DFT results

When neutral antisite selenium on the sulfur sublattice (SeS) (site 3 of 3) in ordered W₀.₅Mo₀.₅S₁.₅Se₀.₅ (P3m1, No. 156) (24 atoms per supercell) is calculated with PBE0@PBE, the theoretical maximum bandgap in the neighbourhood of the Fermi energy is 2.032 eV and the theoretical E_LUMO − E_HOMO is 2.032 eV.

When ordered Ga₀.₅Al₀.₅N (P3m1, No. 156) is calculated with WC, the theoretical maximum bandgap in the neighbourhood of the Fermi energy is 2.788 eV and the theoretical E_LUMO − E_HOMO is 2.788 eV.

When a neutral Te-on-Se antisite (site 4 of 4) in In2TeSe (P1) (32-atom cell) is calculated with PBE0@PBE, the theoretical maximum bandgap in the neighbourhood of the Fermi energy is 1.485 eV and the theoretical E_LUMO − E_HOMO is 1.485 eV.

We ran DFT-PBEsol on an indium-on-cobalt substitution (InCo) in CoCO₃ (cobalt carbonate) (R3̄c, No. 167) (1-in-8 replacement) (remark: not the ground state; doubtful) and found that its theoretical maximum bandgap in the neighbourhood of the Fermi energy is 0.895 eV.

We ran PBE0@PBE on a neutral O vacancy in ZnO (F-43m) (32-atom cell) and found that its theoretical maximum bandgap in the neighbourhood of the Fermi energy is 3.329 eV and its theoretical E_LUMO − E_HOMO is 3.329 eV. In the lab, undoped ZnO (zinc blende, F-43m) shows a band gap of 3.27 eV.

We ran HSE06+D3(BJ) on a neutral vacant bromine site (VBr) in Mg₂AsBr (R3m, No. 160) (28 atoms per supercell) (remark: doubtful) and found that its theoretical maximum bandgap in the neighbourhood of the Fermi energy is 0.298 eV.

When a nitrogen-on-oxygen substitution (NO) (next to 6 Mg) in Mg₂ZnO₃ (P3̄m1, No. 164) (1-in-27 replacement) is calculated with DFT-PBE, the theoretical maximum bandgap in the neighbourhood of the Fermi energy is 1.901 eV and the theoretical E_LUMO − E_HOMO is 0.123 eV.

When ordered BaZr₀.₅Ti₀.₅O₃ (Amm2, No. 38) is calculated with DFT-r2SCAN, the theoretical maximum bandgap in the neighbourhood of the Fermi energy is 3.261 eV and the theoretical E_LUMO − E_HOMO is 3.261 eV. As measured, BaZr0.5Ti0.5O3 (alloy, Pm-3m) has a band gap of 3.3 eV (diffuse reflectance).

When Cd substituting for Ga in GaAl3P3As (Pmm2) (1 in 4) is calculated with PBEsol+D3(BJ), the theoretical maximum bandgap in the neighbourhood of the Fermi energy is 1.169 eV and the theoretical E_LUMO − E_HOMO is 0.000 eV.

When ordered In₀.₄Ga₀.₂Al₀.₄P (Cm, No. 8) is calculated with HSE06@PBE, the theoretical maximum bandgap in the neighbourhood of the Fermi energy is 2.203 eV and the theoretical E_LUMO − E_HOMO is 2.203 eV.

When a tantalum-on-tin substitution (TaSn) in ordered Sn₀.₅Si₀.₅O₂ (I4₁/amd, No. 141) (Ta doping level: 25%) is calculated with SCAN, the theoretical maximum bandgap in the neighbourhood of the Fermi energy is 2.500 eV and the theoretical E_LUMO − E_HOMO is 0.000 eV.

When S substituting for P (site 1 of 3) in Al4P3As (Pm) (1 in 12) is calculated with DFT-PBEsol, the theoretical maximum bandgap in the neighbourhood of the Fermi energy is 1.542 eV and the theoretical E_LUMO − E_HOMO is 0.000 eV.

We ran DFT-r2SCAN on Pb substituting for Na in NaLuO2 (I41/amd) (1 in 8) and found that its theoretical maximum bandgap in the neighbourhood of the Fermi energy is 2.155 eV and its theoretical E_LUMO − E_HOMO is 0.900 eV.

When a neutral O vacancy (4-fold site) in Ca4Al6O13 (I-43m) (46-atom cell) is calculated with HSE06@PBE, the theoretical maximum bandgap in the neighbourhood of the Fermi energy is 3.761 eV and the theoretical E_LUMO − E_HOMO is 1.952 eV.

We ran r2SCAN+D3(BJ) on ordered In₀.₇₅Ga₀.₂₅Se₀.₇₅S₀.₂₅ (P3m1, No. 156) and found that its theoretical maximum bandgap in the neighbourhood of the Fermi energy is 0.956 eV and its theoretical E_LUMO − E_HOMO is 0.956 eV.

We ran DFT-PBEsol on a neutral vacant nitrogen site (VN) (site 3 of 3) in Ga₅AlN₆ (P31m, No. 157) (36 atoms per supercell) (remark: doubtful: the moment doesn't fit the electron count, so bands are partly filled on this k-mesh) and found that its theoretical maximum bandgap in the neighbourhood of the Fermi energy is 2.223 eV and its theoretical E_LUMO − E_HOMO is 0.000 eV.

When baddeleyite-type titanium dioxide is calculated with HSEsol, the theoretical maximum bandgap in the neighbourhood of the Fermi energy is 3.722 eV and the theoretical E_LUMO − E_HOMO is 3.722 eV. Experimentally, TiO2 (anatase, I41/amd) has a band gap of 3.2 eV.

We ran DFT-r2SCAN on a neutral vacant oxygen site (VO) (5-fold site) in K₃NbO₈ (I4̄2m, No. 121) (24 atoms per supercell) and found that its theoretical maximum bandgap in the neighbourhood of the Fermi energy is 3.227 eV and its theoretical E_LUMO − E_HOMO is 3.227 eV.

We ran HSE06@PBE on a neutral Se vacancy in Ge3SSeTe (P3m1) (24-atom cell) (remark: doubtful: the step to a band edge, which was taken from another method's bands, may not hold here) and found that its theoretical maximum bandgap in the neighbourhood of the Fermi energy is 0.689 eV and its theoretical E_LUMO − E_HOMO is 0.689 eV.

We ran PBE0 on Ge3Si3N8 (P-6) and found that its theoretical maximum bandgap in the neighbourhood of the Fermi energy is 5.612 eV and its theoretical E_LUMO − E_HOMO is 5.612 eV.

We ran PBE0 on ordered Cd₀.₅Hg₀.₅S₀.₅Te₀.₅ (R3m, No. 160) and found that its theoretical maximum bandgap in the neighbourhood of the Fermi energy is 0.846 eV and its theoretical E_LUMO − E_HOMO is 0.846 eV.

When a neutral oxygen interstitial (Oᵢ) in cubic perovskite barium stannate (40 atoms per supercell) is calculated with PBE+D3(BJ), the theoretical maximum bandgap in the neighbourhood of the Fermi energy is 0.646 eV and the theoretical E_LUMO − E_HOMO is 0.646 eV. When undoped BaSnO3 (perovskite, Pm-3m) is measured, the band gap is 3.2 eV.

When neutral antisite selenium on the sulfur sublattice (SeS) in ordered AlTe₀.₅Se₀.₂₅S₀.₂₅ (P3m1, No. 156) (32 atoms per supercell) is calculated with PBE+D3(BJ), the theoretical maximum bandgap in the neighbourhood of the Fermi energy is 0.828 eV and the theoretical E_LUMO − E_HOMO is 0.828 eV.

When a silicon-on-germanium substitution (SiGe) in alpha-cristobalite germanium dioxide (P4₁2₁2, No. 92) (1-in-8 replacement) is calculated with HSE06@PBE, the theoretical maximum bandgap in the neighbourhood of the Fermi energy is 5.511 eV and the theoretical E_LUMO − E_HOMO is 5.511 eV. As measured, undoped GeO2 (amorphous) has an optical gap of 5.6 eV (absorption edge, fused glass).